DFT results

Compound & Symmetry & Case & Functional & Remark & Bulk elastic modulus [GPa] & measured \\
\hline
monoclinic Mo4WSc & C2/m & - & PET-MAD-S 1.6 (machine-learned potential) & - & 181 & - \\
rocksaline WMgN2 & - & - & PET-OMat-S (machine-learned potential) & - & 258 & - \\
tetragonal In2FeS4 & I-4 & - & PET-OMat-S (machine-learned potential) & - & 33 & - \\
rhombohedral BiIn2Se & R-3m & same cell size and shape as In2BiTe & PBEsol & - & 35 & - \\
rhombohedral FeInZn3O6 & R3m & - & PET-OMat-S (machine-learned potential) & - & 139 & - \\
tetragonal Pt4Zr3P4 & I-42m & - & PBEsol & - & 133 & - \\
PbSb2O6-type NiSb2O6 & - & - & PBEsol & - & 147 & - \\
orthorhombic In6AsSb5 & Pmm2 & - & PBEsol & - & 44 & - \\
Mg3TaO4 & Cmmm & on the lattice of Mg3VO4 & PBEsol & - & 210 & - \\
monoclinic Al7Ni2Nb2Ta & Cm & - & PET-OMat-S (machine-learned potential) & - & 134 & - \\
monoclinic Cu2CaCs2S4 & C2/m & - & PBEsol & - & 31 & - \\
monoclinic PtSn2S6 & C2/m & - & PET-OMat-S+D3(BJ) (machine-learned potential) & - & 42 & - \\
tetragonal CoAg8 & I4/mmm & - & PBEsol & not the ground state & 122 & - \\
orthorhombic CoRu4Mo3 & Cmm2 & - & PBEsol & - & 298 & - \\
LaAu2Cu2 & I4/mmm & - & HSE06 & - & 89 & - \\
tetragonal Zn3Ag5 & P4/mmm & - & PET-MAD-S 1.6 (machine-learned potential) & - & 84 & - \\
cubic TiTe2 & Pa-3 & - & rev-vdW-DF2 & - & 69 & TiTe2 (1T, CdI2-type trigonal, P-3m1): bulk modulus 28.6 GPa (powder, high-pressure synchrotron XRD) \\
rhombohedral Cd3Mg4Se5Te2 & R3m & - & SevenNet-l3i5 (machine-learned potential) & - & 57 & - \\
cubic NbSrSe3 & Pm-3m & - & MACE-MPA-0 (machine-learned potential) & - & 70 & - \\
orthorhombic Mo5Ti3 & Imm2 & - & PET-OMAD-S (machine-learned potential) & - & 183 & - \\
tetragonal Tl2SbBi & P-4m2 & - & PET-OMAD-S (machine-learned potential) & - & 33 & - \\
rhombohedral SnSi8C & R3m & - & MACE-MPA-0 (machine-learned potential) & - & 81 & - \\
monoclinic Cu7Pd3 & C2/m & - & MEAM (force field) & - & 162 & - \\
monoclinic YSO & Cm & - & PBEsol & - & 87 & - \\
trigonal CuAu2Sc3 & P-3m1 & - & PBEsol & - & 110 & - \\
Ti4GaC2O & P-6m2 & - & r²SCAN & - & 185 & - \\
high-pressure cubic PdF2 & - & - & PET-OMAD-S (machine-learned potential) & - & 115 & - \\
tetragonal Mg4CdS2Se3 & I-4m2 & - & PBEsol & - & 53 & - \\
Ca2AlNbO6 & Fm-3m & on the lattice of Sr2AlNbO6 & SevenNet-l3i5 (machine-learned potential) & - & 146 & - \\
monoclinic CuIr2Zr2 & C2/c & - & PET-OMat-S (machine-learned potential) & - & 147 & - \\
monoclinic Cr2WTaC4 & C2/m & - & PBEsol & - & 310 & - \\
FeIn3 & P42/mnm & - & PBEsol & - & 88 & - \\